Crystal  Symmetry  System  measured  Theory  Remark  Result
SnV₆Sb  Pm-3  -  -  r2SCAN meta-GGA  -  density 7.615 g/cm³; mean distance to the nearest neighbour 2.508 Å; lattice constant a 4.920 Å; mean distance from the Sb site to its 12 nearest neighbours 2.743 Å
antiperovskite Co₃FeN  -  +1.2% axial strain in the [110] direction  -  DFT (PBEsol)  -  density 8.146 g/cm³; mean distance to the nearest neighbour 1.994 Å; shortest distance from N to its first shell of neighbours 1.838 Å; longest distance from N to its first shell of neighbours 1.849 Å; mean transverse strain -0.364 %
TaZrSr₂O₆  Fm-3m  -1% axial strain in the [110] direction  -  r2SCAN meta-GGA  -  density 6.620 g/cm³; mean distance to the nearest neighbour 2.179 Å; shortest distance from Ta to its first shell of neighbours 1.996 Å; longest distance from Ta to its first shell of neighbours 2.002 Å; mean transverse strain 0.330 %
Hg₂Cd₅Te₇  R3m  -  -  HSE06 hybrid DFT  -  density 6.232 g/cm³; mean distance to the nearest neighbour 2.841 Å; lattice constant a 4.642 Å; lattice constant c 79.53 Å; mean distance from the Te site to its 4 nearest neighbours 2.842 Å
Cs2CeI6  P-3m1  -  -  HSE06 hybrid DFT  -  density 4.357 g/cm³; mean distance to the nearest neighbour 3.246 Å; lattice constant a 8.491 Å; lattice constant c 7.125 Å; mean distance from the I site to its first shell of neighbours 2.993 Å
K2SnI6  P4/mnc  -  -  r2SCAN meta-GGA  -  density 4.164 g/cm³; mean distance to the nearest neighbour 3.076 Å; lattice constant a 7.900 Å; lattice constant c 12.25 Å; shortest distance from Sn to another atom 2.877 Å
Zn₄Cd₃S₅Se₂  R3m  -  -  r2SCAN meta-GGA  -  density 4.762 g/cm³; mean distance to the nearest neighbour 2.412 Å; lattice constant a 3.982 Å; lattice constant c 69.86 Å; mean distance from the Cd site to its 4 nearest neighbours 2.561 Å
Al₃CoRu₂  P4/mmm  -  -  DFT (PBEsol)  -  density 7.506 g/cm³; mean distance to the nearest neighbour 2.529 Å; lattice constant a 2.938 Å; lattice constant c 8.768 Å; mean distance from the Ru site to its 14 nearest neighbours 2.723 Å
GaIn₆N₇  R3  -  -  r2SCAN meta-GGA  -  density 6.786 g/cm³; mean distance to the nearest neighbour 2.089 Å; lattice constant a 9.219 Å; lattice constant c 8.543 Å; mean distance from the N site to its 4 nearest neighbours 2.137 Å
ordered NdIn₀.₅Ga₀.₅  P4/mmm  -  -  DFT (PBEsol)  -  density 7.666 g/cm³; mean distance to the nearest neighbour 3.174 Å; lattice constant a 3.685 Å; lattice constant c 7.545 Å; mean distance from the Nd site to its 14 nearest neighbours 3.431 Å
ScLaRu2O6  C2/m  -  -  r2SCAN meta-GGA  -  density 6.721 g/cm³; mean distance to the nearest neighbour 2.058 Å; lattice constant a 5.133 Å; lattice constant b 6.109 Å; lattice constant c 7.668 Å; β of the conventional cell 97.85 °
1T-TaTe₂  P-3m1  -  TaTe2 (C2/m): density 9.4 g/cm³; TaTe2 (P-3m1): a = 3.7 Å (film, 1 layer, RHEED at room temperature)  r²SCAN+D3(BJ)  -  density 8.868 g/cm³; mean distance to the nearest neighbour 2.788 Å; lattice constant a 3.695 Å; lattice constant c 6.905 Å; mean distance from the Te site to its 3 nearest neighbours 2.788 Å
AlCuLa  P-6m2  -  -  r2SCAN meta-GGA  -  density 5.541 g/cm³; mean distance to the nearest neighbour 2.819 Å; lattice constant a 4.506 Å; lattice constant c 3.910 Å; mean distance from the Cu site to its 3 nearest neighbours 2.602 Å
NbNi3  P63/mmc  -  -  r2SCAN meta-GGA  -  density 9.281 g/cm³; mean distance to the nearest neighbour 2.498 Å; lattice constant a 5.091 Å; lattice constant c 4.289 Å; shortest distance from Ni to another atom 2.482 Å
Ag2CuAl2  I4mm  -  -  r2SCAN meta-GGA  -  density 7.207 g/cm³; mean distance to the nearest neighbour 2.602 Å; lattice constant a 3.289 Å; lattice constant c 14.19 Å; mean distance from the Al site to its first shell of neighbours 2.814 Å
PbSrTeO₆  P312  -  -  r2SCAN meta-GGA  -  density 6.260 g/cm³; mean distance to the nearest neighbour 2.033 Å; lattice constant a 5.465 Å; lattice constant c 5.317 Å; mean distance from the Pb site to its 6 nearest neighbours 2.177 Å
MgCaRb₂Sb₂  I4mm  -  -  HSE06 hybrid DFT  -  density 3.519 g/cm³; mean distance to the nearest neighbour 3.277 Å; lattice constant a 10.28 Å; lattice constant c 17.11 Å
CoRh₂Nb  Ama2  -  -  DFT (PBEsol)  -  density 11.06 g/cm³; mean distance to the nearest neighbour 2.596 Å; lattice constant a 4.311 Å; lattice constant b 9.304 Å; lattice constant c 5.355 Å; mean distance from the Nb site to its 12 nearest neighbours 2.680 Å
Nb₂ScO₆  P2₁  -  -  r2SCAN meta-GGA  -  density 5.061 g/cm³; mean distance to the nearest neighbour 1.988 Å; lattice constant a 5.722 Å; lattice constant b 4.763 Å; lattice constant c 7.889 Å; β of the conventional cell 94.31 °
rocksalt CdO  -  -4.5% axial strain in the [001] direction  unstrained CdO (monteponite, Fm-3m): density 8.2386 g/cm³ (X-ray)  r2SCAN meta-GGA  -  density 8.271 g/cm³; mean distance to the nearest neighbour 2.247 Å; shortest distance from Cd to its first shell of neighbours 2.247 Å; longest distance from Cd to its first shell of neighbours 2.395 Å; mean transverse strain 1.790 %
NiLaO₃  Pm-3m  -  NiLaO3 (perovskite, R-3c): density 7.212 g/cm³ (from unit-cell volume)  r2SCAN meta-GGA  -  density 7.403 g/cm³; mean distance to the nearest neighbour 2.060 Å; lattice constant a 3.805 Å; mean distance from the La site to its 12 nearest neighbours 2.691 Å
Ga₄Pt₄PdNi₃  Cm  -  -  r2SCAN meta-GGA  -  density 13.50 g/cm³; mean distance to the nearest neighbour 2.500 Å; lattice constant a 7.558 Å; lattice constant b 8.136 Å; lattice constant c 5.668 Å; β of the conventional cell 108.7 °
Cr₃Mo₃Ge₂  R32  -  -  r2SCAN meta-GGA  -  density 9.070 g/cm³; mean distance to the nearest neighbour 2.436 Å; lattice constant a 6.739 Å; lattice constant c 8.228 Å; mean distance from the Mo site to its 14 nearest neighbours 2.770 Å
In₅RuU  P4/mmm  -  -  DFT (PBEsol)  not the ground state  density 9.740 g/cm³; mean distance to the nearest neighbour 2.860 Å; lattice constant a 4.615 Å; lattice constant c 7.310 Å; mean distance from the In site to its first shell of neighbours 3.129 Å